[SG4] Pd2AsTe3 (P-3m1): average volume per atom = 22 Å3/atom
[DFT (PBEsol)] TaO₂ (I4₁/a): average volume per atom = 12 Å3/atom [expt.: volume = 11.31 Å³/atom (diffraction)]
[CHGNet 0.3.0 (machine-learned potential)] Cd₂STe (I4̄2d): average volume per atom = 31 Å3/atom
[CHGNet 0.3.0 (machine-learned potential)] K2NiF4-type Ca₂GeO₄ (I4/mmm), +1.5% biaxial strain in the (100) plane: average volume per atom = 12 Å3/atom [expt.: unstrained Ca2GeO4 (Pnma): volume = 14.46 Å³/atom (295 K, diffraction)]
[rVV10] SrPbPI (Pmm2): average volume per atom = 44 Å3/atom
[HSE06 hybrid DFT] Cr₂Mo₅ (C2/m): average volume per atom = 14 Å3/atom
[DFT (PBEsol)] PbGaBO₄ (Pnma): average volume per atom = 12 Å3/atom [expt.: volume = 12.14 Å³/atom (299 K, diffraction)]
[PET-OMAD-S (machine-learned potential)] HfV₂Ta₆C₆ (Immm): average volume per atom = 12 Å3/atom
[rev-vdW-DF2] ScAlSb2 (P63mc): average volume per atom = 28 Å3/atom
[rVV10] C15H10Se2 (P-1): average volume per atom = 11 Å3/atom
[DFT-LDA] SbOI (P4/nmm): average volume per atom = 22 Å3/atom
[vdW-DF3-opt1] AlB₂P₂Sb (P3m1): average volume per atom = 17 Å3/atom
[r2SCAN meta-GGA] Ga₅Al₃Sb₈ (Amm2): average volume per atom = 29 Å3/atom
[r2SCAN meta-GGA] W₂IrPt (Pmmm): average volume per atom = 15 Å3/atom
[HSE06 hybrid DFT] Hf2RuPdP2 (I-42d): average volume per atom = 17 Å3/atom
[DFT (PBEsol)] Hg₂Cd₃S₃Se₂ (R3m): average volume per atom = 26 Å3/atom